Computed values

Formula & Space group & Case & measured & Functional & Remark & Result \\
\hline
FeCo2Al3 & P4/mmm & (110) surface, 6.0 Å film & - & r2SCAN & doubtful & net moment 0.62 μB per atom \\
TaNb2W3 & P4/mmm & (110) surface, 4.5 Å film & - & r2SCAN+SOC & - & density of states within about 0.2 eV of the Fermi level 1.182 states/eV per atom \\
Ba₃Fe₂SnO₉ & P3̄m1 & - & - & PBEsol & - & shear modulus (Hill average) 91.07 GPa; Young's modulus (Hill average) 228.3 GPa; elastic constant C11 284.7 GPa; elastic constant C12 94.85 GPa; elastic constant C13 83.69 GPa; elastic constant C33 294.3 GPa \\
ZrPtZn & P-62m & - & - & PBEsol & - & density of states within about 0.4 eV of the Fermi level 0.618 states/eV per atom; shear modulus (Hill average) 51.64 GPa; Young's modulus (Hill average) 140.1 GPa; elastic constant C11 248.7 GPa; elastic constant C12 129.3 GPa; elastic constant C13 143.5 GPa \\
VPt₆Pd & P4/mmm & neutral oxygen interstitial defect (Oᵢ), 32-atom cell & - & r2SCAN & - & largest shift of a host atom 0.195 Å \\
3R-AgInO₂ & - & substitutional chromium impurity at the indium site (Cr_{In}), 1 in 7 & undoped AgInO2 (3-layer polytype, R-3m): band gap 2.05 eV (powder, diffuse reflectance) & r2SCAN & - & calculated widest gap near the Fermi level 0.724 eV; calculated gap between filled and empty levels 0.724 eV \\
Ti₅Mn₄Co & P4/mmm & neutral vacant cobalt site (Va_{Co}), 40-atom cell & - & PBEsol & - & spin polarisation near the Fermi level -24.96 % \\
Ir3Rh & P63/mmc & (0001) surface, 4.4 Å film & - & WC & doubtful: it includes the strain energy of another functional's geometry & surface energy 2.51 J/m² \\